Simulation summary

We ran PBEsol on rock-salt ScS (+3% biaxial strain in the (111) plane, other dimensions held) (remark: without LO-TO splitting) and found that its highest zone-center phonon frequency is 289 cm-1. We ran PBEsol on Li4SeS (space group R-3m, No. 166) (1 + 1 superlattice) and found that its mean electronic relative permittivity is 4.212, its mean lattice thermal conductivity at 300 K is 8.008 W/(m K), its lattice thermal conductivity across the c axis at 300 K is 8.684 W/(m K), its lattice thermal conductivity along the c axis at 300 K is 6.656 W/(m K), its mean lattice thermal conductivity at 300 K with a single isotope of each element is 8.441 W/(m K) and its long-wavelength refractive index (mean over directions) is 2.052. When blue gold (AuIn2) is calculated with PBE, the volume is 25.5 Å³/atom. In experiments on it, the volume is 22.91 Å³/atom (diffraction). When HfSiC2 (space group P3m1, No. 156) is calculated with rSCAN, the elastic Debye temperature is 438.5 K.